DFT results

With PBE, we obtain for trigonal hafnium silicate in P3̄m1 a calculated lowest direct bandgap of 3.861 eV.
Experiment gives TiN (Fm-3m) a band gap of 0 eV (rock-salt (B1), a metal, no gap). With AM05+SOC, we obtain for rock-salt TiN in Fm-3m a calculated band gap of 0.0 eV.
With PBEsol, we obtain for trigonal NaPSeTe in P3m1 (remark: doubtful: the gap is so narrow that the bands may be crossed or inverted) a calculated band gap of 0.1 eV.
Calculations on cubic vanadium disulfide in Pa3̄ (biaxial ε_∥ = -2%, (001) plane) with CHGNet 0.3.0 (machine-learned potential) yield an energy relative to the unstrained structure of 7.863 meV/atom and a direction-averaged in-plane stress σ_ip (positive for tension) of -4.325 GPa.
With PBE, we obtain for orthorhombic TiSO₅ in Pnma (strained +3% in shear between [100] and [001]) a mean distance to the closest neighbouring atom of 1.572 Å, a minimum first-shell distance around Ti of 1.795 Å and a longest Ti bond length in the first coordination shell of 2.179 Å.
Calculations on trigonal Ga₃N₂As in P3m1 with PET-MAD-S 1.6 (machine-learned potential) yield a formation energy per atom of -0.3 eV per atom.
Calculations on triclinic Sr₃NbV₂O₉ (strontium niobium vanadium oxide) in P1 with PBE+U yield a V/N of 13 A^3/atom.
Calculations on hexagonal WHfS₄ (tungsten hafnium sulfide) in P6̄m2 with rVV10 yield a V/N of 20 A^3/atom.
With LDA, we obtain for tetragonal intermetallic PdCuAl₄ in P4/mmm (remark: doubtful: it includes the strain energy of another functional's geometry) a formation energy per atom of -0.2 eV per atom.
Calculations on monoclinic ZnBe₃O₃Se in Pm (uniaxial strain ε = +0.75% along [100]) with PBEsol (remark: doubtful: the gap is so narrow that the bands may be inverted) yield an electron effective mass of 0.36 m_0.
With r2SCAN, we obtain for In4Sb3As in P-43m a bulk modulus K of 46 GPa.
Measurements on unstrained YN (Fm-3m) find a volume of 14.50 Å³/atom (diffraction). With SCAN, we obtain for rock-salt yttrium nitride (biaxial ε_∥ = +0.8%, (001) plane) a V/N of 15 A^3/atom.
Calculations on orthorhombic Ta₂ReMoS₈ (tantalum rhenium molybdenum sulfide) in Pmm2 with r2SCAN+D3(BJ) yield a ρ of 6.747 g/cc, a mean distance to the closest neighbouring atom of 2.420 Å, an a of 3.273 Å, a lattice constant b of 12.05 Å, a length of lattice vector c of 5.621 Å and an average distance from the Re site to its 6 nearest neighbors of 2.392 Å.
With r2SCAN, we obtain for a two-dimensional structure of zirconium disulfide (uniaxial ε = +1% along the shortest lattice translation) a calculated lowest direct bandgap of 1.969 eV.
With PBEsol, we obtain for trigonal ordered In₀.₅Ga₀.₅Sb in P3m1 (uniaxial strain ε = -3.6% along [112̄0]) an a of 4.446 Å, a length of lattice vector c of 7.378 Å, a ρ of 5.772 g/cc, a mean distance to the closest neighbouring atom of 2.678 Å, a minimum first-shell distance around Ga of 2.650 Å and a longest Ga bond length in the first coordination shell of 2.698 Å.
With PBEsol, we obtain for monoclinic ordered MoS₁.₂₅Se₀.₇₅ in Pm (remark: doubtful: it includes the strain energy of another functional's geometry) a formation energy per atom of -0.9 eV per atom.
Calculations on VTaO4 in P-4m2 with PBEsol yield a maximum spin magnetic moment on a single atom of 1.829 Bohr magnetons.
With HSE06@PBE, we obtain for trigonal ZnCd₂SeTe₂ in P3m1 (+1.5% biaxial (0001) strain at constant perpendicular cell length) a calculated band gap of 1.1 eV.
With PBEsol, we obtain for RbKCd2F6 in P4/mmm (remark: doubtful) a m_h* (harmonic average over directions) of 0.956 m_0.
Calculations on monoclinic InScO₃ (indium scandium oxide) in C2/m with WC yield a m_h* (harmonic average over directions) of 2.705 m_0.
Calculations on trigonal ordered Sc₀.₅Ga₀.₅N in P3m1 with GW (G0W0 from PBE) yield a calculated lowest direct bandgap of 3.023 eV.
Calculations on tetragonal ZnSnO₂ (zinc tin oxide) in P4mm with HSE06@PBE yield a calculated band gap of 2.2 eV.
Calculations on orthorhombic intermetallic LaPdGa₂ in Cmmm (uniaxial strain ε = -1% along [001]) with PBE yield a calculated band gap of 0.0 eV.
Calculations on tetragonal PCoO₃ in P4mm (at 5 gigapascals) with LDA+U yield an electronic density of states near the Fermi level (within about 0.2 eV) of 0.064 states/eV per atom.
Calculations on Li3FeN2 in Ibam with PET-OMat-S (machine-learned potential) yield a Hill-averaged shear modulus G_H of 67.15 GPa, an isotropic Young's modulus in the Voigt–Reuss–Hill (VRH) scheme of 163.1 GPa, a VRH Poisson's ratio of 0.214, a v_L (polycrystal) of 7.598 km s⁻¹, a speed of sound (shear waves, polycrystal) of 4.582 km s⁻¹ and a θ_D from the mean sound velocity of 723.6 K.
With SevenNet-l3i5 (machine-learned potential), we obtain for orthorhombic ordered Hf₀.₅Zr₀.₂₅Ti₀.₂₅O₂ in Amm2 a V/N of 11 A^3/atom.
Calculations on rhombohedral ordered InTe₀.₁₂₅S₀.₁₂₅Se₀.₇₅ in R3m with PBE+D3(BJ) yield a bulk modulus K of 26 GPa.
With LAK, we obtain for HfZrN in Pm an electronic density of states near the Fermi level (within about 0.4 eV) of 0.390 states/eV per atom.
With PBE+D3, we obtain for a two-dimensional structure of bismuth(III) sulfide an electron affinity χ of 5.3 eV.
Calculations on a two-dimensional structure of NbHfSe₂Te₂ with PBEsol yield a mean distance to the closest neighbouring atom of 2.671 Å, a thickness between the outermost atoms of 3.466 Å, an a of 3.640 Å, a lattice constant b of 6.314 Å and an average distance from the Nb site to its 6 nearest neighbors of 2.704 Å.
In experiments on HfO2 (phase not stated), the band gap is 5.8 eV (approximate). With GLLB-SC, we obtain for anatase hafnia a calculated band gap of 7.6 eV.
With GFN1-xTB (tight binding), we obtain for orthorhombic ordered Ge₀.₂₅Si₀.₇₅ in Pmn2₁ (biaxial ε_∥ = -0.75%, (001) plane) a m_h* (harmonic average over directions) of 0.258 m_0, an energy relative to the unstrained structure of 1.008 meV/atom and a direction-averaged in-plane stress σ_ip (positive for tension) of -0.964 GPa.